How well do first-principles methods describe Se (P3121)?

### Volume
| source | value | notes |
|---|---|---|
| r2SCAN+rVV10 | 26.86 Å³/atom | calculated |
| rev-vdW-DF2 | 25.21 Å³/atom | calculated |
| revPBE+D3 | 25.95 Å³/atom | calculated |
| PET-OMAD-S+D3(BJ) (machine-learned potential) | 22.4 Å³/atom | calculated |
| PBE+D3(BJ)+SOC | 24.99 Å³/atom | calculated |
| r2SCAN+D3 | 22.17 Å³/atom | calculated |
| vdW-DF-cx | 24.24 Å³/atom | calculated |
| AM05 | 25.77 Å³/atom | calculated |
| SevenNet-l3i5+D3(BJ) (machine-learned potential) | 25.33 Å³/atom | calculated |
| LDA | 22.92 Å³/atom | calculated |
| revPBE+D3(BJ) | 23.25 Å³/atom | calculated |
| PBEsol | 24.01 Å³/atom | calculated |
| PBEsol+D3(BJ) | 22.21 Å³/atom | calculated |
| CHGNet 0.3.0+D3(BJ) (machine-learned potential) | 26.79 Å³/atom | calculated |
| measured | 27.10 Å³/atom | diffraction |
| measured | 27.26 Å³/atom | diffraction |

### Density
| source | value | notes |
|---|---|---|
| PBE+D3(BJ) | 5.367 g/cm³ | calculated |
| PBEsol | 5.451 g/cm³ | calculated |
| rev-vdW-DF2 | 5.066 g/cm³ | calculated |
| measured | 4.79 g/cm³ | hexagonal (metallic) |
| measured | 4.809 g/cm³ | gray, hexagonal |
| measured | 4.8 g/cm³ | hexagonal, 300 K |

### Debye temperature
| source | value | notes |
|---|---|---|
| PBE+D3 | 199.1 K | calculated |
| PBEsol | 216.6 K | calculated |
| AM05 | 170 K | calculated |
| PET-OMat-S+D3(BJ) (machine-learned potential) | 190.3 K | calculated |
| LDA | 245.4 K | calculated |
| PBE+D4 | 225.4 K | calculated |
| measured | 152 K | - |
| measured | 151.9 K | hexagonal, from elastic constants, from measured room-temperature elastic constants |
| measured | 145 K | hexagonal, 300 K |
| measured | 151.7 K | hexagonal, calorimetric |

### C13
| source | value | notes |
|---|---|---|
| PBE+D3 | 18.14 GPa | calculated |
| AM05 | 16.89 GPa | calculated |
| PET-OMAD-S+D3(BJ) (machine-learned potential) | 36.19 GPa | calculated |
| PBE+D3(BJ) | 26.81 GPa | calculated |
| r2SCAN+rVV10 | 21.4 GPa | calculated |
| PET-OMat-S+D3(BJ) (machine-learned potential) | 22.34 GPa | calculated |
| PBEsol+D4 | 36.66 GPa | calculated |
| PBE+D4 | 26.82 GPa | calculated |
| PBEsol | 28.63 GPa | calculated |
| LDA | 36.61 GPa | calculated |
| measured | 20.2 GPa | at room temperature, on a single crystal |
| measured | 26.2 GPa | hexagonal, single crystal, 300 K |
| measured | 25.2 GPa | trigonal, single crystal, 298 K |

### Lattice constant c
| source | value | notes |
|---|---|---|
| LDA | 5.124 Å | calculated |
| PBEsol | 5.128 Å | calculated |
| rev-vdW-DF2 | 5.163 Å | calculated |
| PBE+D3(BJ) | 5.133 Å | calculated |
| measured | 4.95 Å | gray (hexagonal) |

### Bulk modulus
| source | value | notes |
|---|---|---|
| PBE+D3 | 19.53 GPa | calculated |
| LDA | 39.52 GPa | calculated |
| PET-OMat-S+D3(BJ) (machine-learned potential) | 25.07 GPa | calculated |
| AM05 | 15.52 GPa | calculated |
| PBEsol+D4 | 38.62 GPa | calculated |
| PET-OMAD-S+D3(BJ) (machine-learned potential) | 43.16 GPa | calculated |
| PBE+D3(BJ) | 27.58 GPa | calculated |
| PBEsol | 29.05 GPa | calculated |
| r2SCAN+rVV10 | 20.55 GPa | calculated |
| PBE+D4 | 29.81 GPa | calculated |
| PBEsol+D3(BJ) | 43.46 GPa | calculated |
| measured | 8.3 GPa | 298 K |
| measured | 9.1 GPa | hexagonal, 298 K |

### Young's modulus
| source | value | notes |
|---|---|---|
| PBE+D3 | 34.67 GPa | calculated |
| LDA | 64.73 GPa | calculated |
| AM05 | 28.42 GPa | calculated |
| PBE+D4 | 51.47 GPa | calculated |
| r2SCAN+rVV10 | 28.41 GPa | calculated |
| PBEsol | 48.06 GPa | calculated |
| PBE+D3(BJ) | 46.3 GPa | calculated |
| PET-OMat-S+D3(BJ) (machine-learned potential) | 37.08 GPa | calculated |
| PBEsol+D3(BJ) | 72.27 GPa | calculated |
| PBEsol+D4 | 63.44 GPa | calculated |
| PET-OMAD-S+D3(BJ) (machine-learned potential) | 39.71 GPa | calculated |
| measured | 23.4 GPa | hexagonal, isotropic average of single-crystal elastic constants, ultrasonics |

### C12
| source | value | notes |
|---|---|---|
| r2SCAN+rVV10 | 8.48 GPa | calculated |
| PBE+D3 | 6.46 GPa | calculated |
| PET-OMAD-S+D3(BJ) (machine-learned potential) | 29.01 GPa | calculated |
| PBE+D3(BJ) | 9.33 GPa | calculated |
| PET-OMat-S+D3(BJ) (machine-learned potential) | 10.22 GPa | calculated |
| AM05 | 3.87 GPa | calculated |
| PBEsol | 10.41 GPa | calculated |
| PBEsol+D4 | 13.71 GPa | calculated |
| PBE+D4 | 10.2 GPa | calculated |
| LDA | 15.2 GPa | calculated |
| measured | 7.3 GPa | trigonal, single crystal, 298 K |

### Longitudinal speed of sound
| source | value | notes |
|---|---|---|
| PBE+D4 | 3.282 km/s | calculated |
| AM05 | 2.483 km/s | calculated |
| PBE+D3 | 2.985 km/s | calculated |
| PBEsol | 3.183 km/s | calculated |
| PET-OMat-S+D3(BJ) (machine-learned potential) | 2.94 km/s | calculated |
| LDA | 3.583 km/s | calculated |
| measured | 3350 m/s, or 3.35 km/s | 293 K |

### Poisson's ratio
| source | value | notes |
|---|---|---|
| PET-OMAD-S+D3(BJ) (machine-learned potential) | 0.347 | calculated |
| r2SCAN+rVV10 | 0.27 | calculated |
| AM05 | 0.195 | calculated |
| PBEsol | 0.224 | calculated |
| PET-OMat-S+D3(BJ) (machine-learned potential) | 0.252 | calculated |
| PBEsol+D4 | 0.226 | calculated |
| PBE+D3 | 0.211 | calculated |
| LDA | 0.234 | calculated |
| PBE+D4 | 0.212 | calculated |
| PBE+D3(BJ) | 0.22 | calculated |
| measured | 0.27 | trigonal, isotropic value calculated from elastic data |